rhombohedral Ca1 Mg1 O2 in R-3m, temperature: 300 by r2SCAN+U => r2SCAN+U Boltzmann-transport lattice thermal conductivity κl along the highest-κ direction at 300 K 16.27 W/(m·K), κl,avg (300 K, isotopically pure, BTE, r²SCAN+U) 15.28 W/(m·K), Γ_4ph/Γ_total of heat-carrying phonons at 300 K (r2SCAN+U, BTE) 10.7 %, phonon mean free path at 50% cumulative lattice thermal conductivity at 300 K (BTE, r2SCAN+U) 18.2 nm, κph,a (300 K, r2SCAN+U BTE) 14.03 W/(m·K), lattice thermal conductivity along the b axis at 300 K (BTE, r2SCAN+U) 14.03 W/(m·K)
tetragonal Ba3 Mo4 O16 Sr1 in P-4, temperature: 300 by r2SCAN+U => r2SCAN+U Boltzmann-transport lattice thermal conductivity κl along the highest-κ direction at 300 K 2.19 W/(m·K), κl,avg (300 K, isotopically pure, BTE, r²SCAN+U) 2.05 W/(m·K), Γ_4ph/Γ_total of heat-carrying phonons at 300 K (r2SCAN+U, BTE) 11.0 %, phonon mean free path at 50% cumulative lattice thermal conductivity at 300 K (BTE, r2SCAN+U) 18.3 nm, κph,a (300 K, r2SCAN+U BTE) 2.19 W/(m·K), lattice thermal conductivity along the b axis at 300 K (BTE, r2SCAN+U) 2.19 W/(m·K)
monoclinic Hf1 O4 V1 in P2/c, temperature: 300 by r2SCAN+U (remark: without scattering by spins) => r2SCAN+U Boltzmann-transport lattice thermal conductivity κl along the highest-κ direction at 300 K 9.98 W/(m·K), κl,avg (300 K, isotopically pure, BTE, r²SCAN+U) 8.61 W/(m·K), κph,a (300 K, r2SCAN+U BTE) 9.56 W/(m·K), lattice thermal conductivity along the b axis at 300 K (BTE, r2SCAN+U) 6.38 W/(m·K), κph ∥ c (300 K, BTE, r2SCAN with Hubbard U) 9.78 W/(m·K)
rhodochrosite (MnCO3), temperature: 300 by r2SCAN+U (remark: without scattering by spins) => r2SCAN+U Boltzmann-transport lattice thermal conductivity κl along the highest-κ direction at 300 K 6.71 W/(m·K), κl,avg (300 K, isotopically pure, BTE, r²SCAN+U) 6.68 W/(m·K), κph,a (300 K, r2SCAN+U BTE) 6.71 W/(m·K), lattice thermal conductivity along the b axis at 300 K (BTE, r2SCAN+U) 6.71 W/(m·K), κph ∥ c (300 K, BTE, r2SCAN with Hubbard U) 6.53 W/(m·K); vs observed: thermal conductivity 3.85 W/(m K) (polycrystal, 97% dense, 304 K, measured on a machined disk)